Calculations on antimony at the tungsten position (site 2 of 4) in W$_4$SeTe$_7$ (P3m1, No. 156) (1/12 substitution) with rVV10 yield a lattice constant a of 3.622 Å, a lattice constant c of 28.12 Å, a mean distance from the doped site to its 6 nearest neighbours of 2.991 Å and a change in volume per atom of 2.732 %.
Calculations on C14 ScRu$_2$ with r²SCAN yield a lattice constant a of 5.100 Å and a lattice constant c of 8.631 Å. Experiment gives ScRu2 (P63/mmc) a = 5.195, c = 8.525 Å (MgZn2 type (C14)).
Calculations on magnesium at the scandium position in ScInN$_2$ (Pmmn, No. 59) (25% Mg substitution) with DFT-LDA yield a lattice constant a of 3.207 Å, a lattice constant b of 4.538 Å, a lattice constant c of 6.330 Å, a mean distance from the doped site to its 6 nearest neighbours of 2.255 Å and a change in volume per atom of -0.748 %.
Calculations on orthorhombic FeS$_2$ with GGA-PBE yield a lattice constant a of 4.437 Å, a lattice constant b of 5.410 Å and a lattice constant c of 3.390 Å. Experimentally, it has a = 4.447, b = 5.429, c = 3.385 Å (marcasite, single crystal, 160 K, Pnnm setting, single-crystal X-ray diffraction, on the paper's own axes).
Calculations on Al substituting for In (site 1 of 3) in Sc5In3N8 (Cm) (1 in 6) with GGA-PBE yield a lattice constant a of 14.04 Å, a lattice constant b of 3.234 Å, a lattice constant c of 10.66 Å, a mean distance from the doped site to its 6 nearest neighbours of 2.177 Å and a change in volume per atom of -2.236 %.
With PBE+D3(BJ), we obtain for germanium at the aluminum position (site 3 of 3) in Ga$_5$Al$_3$Se$_8$ (P3m1, No. 156) (1/9 substitution) a lattice constant a of 3.774 Å, a lattice constant c of 32.01 Å, a mean distance from the doped site to its 4 nearest neighbours of 2.576 Å and a change in volume per atom of 0.306 %.
With rev-vdW-DF2, we obtain for antimonselite (Sb$_2$Se$_3$) a lattice constant a of 11.90 Å, a lattice constant b of 4.019 Å, a lattice constant c of 11.45 Å, a density of 5.827 g/cm³, a mean distance to the nearest neighbour of 2.701 Å and a mean spacing of the layers of 5.949 Å. As measured, it has a = 11.77, b = 3.962, c = 11.62 Å (diffraction, on the paper's own axes) and a density of 5.84 g/cm³ (orthorhombic).
Calculations on TiWCP (P-6m2) with GGA-PBE yield a lattice constant a of 3.187 Å and a lattice constant c of 11.42 Å.
Calculations on CaNiZnP$_2$ (I-4m2, No. 119) with GGA-PBEsol yield a lattice constant a of 3.850 Å and a lattice constant c of 10.45 Å.
With GGA-PBEsol, we obtain for In substituting for Ge (site 2 of 2) in GeSi7 (Pm) (1 in 4) a lattice constant a of 7.777 Å, a lattice constant b of 3.852 Å, a lattice constant c of 11.03 Å, a mean distance from the doped site to its 4 nearest neighbours of 2.533 Å and a change in volume per atom of 1.423 %.
Calculations on aluminum at the cobalt position in Fe$_6$CoPt (P4/mmm, No. 123) (1/4 substitution) with GGA-PBEsol yield a lattice constant a of 4.046 Å, a lattice constant c of 5.783 Å, a mean distance from the doped site to its 8 nearest neighbours of 2.490 Å and a change in volume per atom of 0.453 %.
With GGA-PBE, we obtain for MnP-type PtSi a lattice constant a of 5.660 Å, a lattice constant b of 3.635 Å, a lattice constant c of 5.995 Å, a density of 12.02 g/cm³, a mean distance to the nearest neighbour of 2.442 Å and a shortest distance between two atoms of 2.442 Å. As measured, it has a = 5.93 Å (oP8, on the paper's own axes) and a density of 12.4 g/cm³ (300 K).
Calculations on a sheet of WMoS4 with GGA-PBE yield a lattice constant a of 3.186 Å, a lattice constant b of 5.518 Å and a height between the outermost atoms of 3.136 Å.
With GGA-PBE, we obtain for HgTe (P3221) a lattice constant a of 4.740 Å and a lattice constant c of 10.43 Å.
Calculations on ScAlO3 (R3c) with GGA-PBE yield a lattice constant a of 5.111 Å, a lattice constant c of 13.32 Å, a density of 3.963 g/cm³, a mean distance to the nearest neighbour of 1.928 Å and a mean distance from Al to its 6 nearest neighbours of 1.943 Å. Experiment gives ScAlO3 (perovskite, Pnma) a density of 4.28 g/cm³.
Calculations on W$_2$Mo (Fmmm, No. 69) with GGA-PBEsol yield a lattice constant a of 3.148 Å, a lattice constant b of 4.451 Å, a lattice constant c of 13.37 Å, a density of 16.44 g/cm³, a mean distance to the nearest neighbour of 2.725 Å and a shortest distance between two atoms of 2.725 Å.
Calculations on SiGe5N8 (Cc) with GGA-PBEsol yield a lattice constant a of 8.162 Å, a lattice constant b of 14.06 Å and a lattice constant c of 5.899 Å.
With GGA-PBEsol, we obtain for Zn$_2$GeSiN$_4$ (Pc, No. 7) a lattice constant a of 5.110 Å, a lattice constant b of 5.342 Å, a lattice constant c of 8.121 Å and a β of the conventional cell of 128.9 °.
With PBE+D3(BJ), we obtain for Sb substituting for Se in Hf3S4Se2 (P-3m1) (1 in 8) a lattice constant a of 3.632 Å, a lattice constant c of 17.77 Å, a mean distance from the doped site to its 3 nearest neighbours of 2.934 Å and a change in volume per atom of 0.429 %.
Calculations on Mg$_3$ZnO$_4$ (P2$_1$/m, No. 11) with GGA-PBE yield a lattice constant a of 5.224 Å, a lattice constant b of 3.022 Å and a lattice constant c of 10.02 Å.
Calculations on Sc$_2$AgAl (Fm-3m, No. 225) with DFT-LDA yield a lattice constant a of 6.704 Å, a density of 4.955 g/cm³, a mean distance to the nearest neighbour of 2.903 Å and a mean distance from Ag to its 8 nearest neighbours of 2.903 Å.
Calculations on CuGaI$_4$ (I-4, No. 82) with GGA-PBEsol yield a lattice constant a of 6.136 Å and a lattice constant c of 11.33 Å. Experimentally, it has a = 6.123, c = 11.497 Å (diffraction).
With GGA-PBEsol, we obtain for tantalum at the titanium position in B1 TiC (1/16 substitution) a lattice constant a of 4.304 Å, a mean distance from the doped site to its 6 nearest neighbours of 2.168 Å and a change in volume per atom of 0.721 %.
Calculations on lutetium at the neodymium position in LaNdH$_6$ (R-3m, No. 166) (1/4 substitution) with DFT-LDA yield a lattice constant a of 3.758 Å, a lattice constant c of 18.45 Å, a mean distance from the doped site to its 8 nearest neighbours of 2.172 Å and a change in volume per atom of -2.378 %.
Calculations on SnSi$_4$Ge$_5$ (I-4, No. 82) with GGA-PBEsol yield a lattice constant a of 8.940 Å and a lattice constant c of 5.662 Å.
Calculations on Mg$_2$GeSe$_4$ (C2, No. 5) with GGA-PBE yield a lattice constant a of 8.088 Å, a lattice constant b of 11.54 Å, a lattice constant c of 5.720 Å, a density of 3.846 g/cm³, a mean distance to the nearest neighbour of 2.466 Å and a mean distance from Mg to its 4 nearest neighbours of 2.615 Å.
Calculations on Ga$_6$P$_5$N (Cm, No. 8) with GGA-PBEsol yield a lattice constant a of 6.425 Å, a lattice constant b of 11.18 Å and a lattice constant c of 6.521 Å.
With GGA-PBEsol, we obtain for Y$_2$Sc$_2$AlPN$_4$ (Imm2, No. 44) a lattice constant a of 3.429 Å, a lattice constant b of 4.539 Å and a lattice constant c of 18.32 Å.
With GGA-PBEsol, we obtain for CoSi$_2$ (P4/mmm, No. 123) a lattice constant a of 2.695 Å, a lattice constant c of 5.079 Å, a density of 5.183 g/cm³, a mean distance to the nearest neighbour of 2.334 Å and a shortest distance between two atoms of 2.325 Å. Measurements on CoSi2 (Fm-3m) find a density of 4.9 g/cm³ (300 K).
Calculations on MoSTe (P-3m1, No. 164) ((0001) biaxial strain ε$_∥$ = +3%, ordered-cell indexing) with rev-vdW-DF2 yield a lattice constant a of 3.418 Å and a lattice constant c of 13.13 Å.
Calculations on In substituting for Zn in Mg3ZnN (R-3m) (1 in 7) with GGA-PBE yield a lattice constant a of 6.085 Å, a lattice constant c of 7.450 Å, a mean distance from the doped site to its 12 nearest neighbours of 3.073 Å and a change in volume per atom of 1.104 %.
Calculations on Cd$_3$SSe$_2$ (P-3m1, No. 164) with GGA-PBEsol yield a lattice constant a of 3.928 Å, a lattice constant c of 9.643 Å, a density of 6.793 g/cm³, a mean distance to the nearest neighbour of 2.768 Å and a shortest distance between two atoms of 2.732 Å.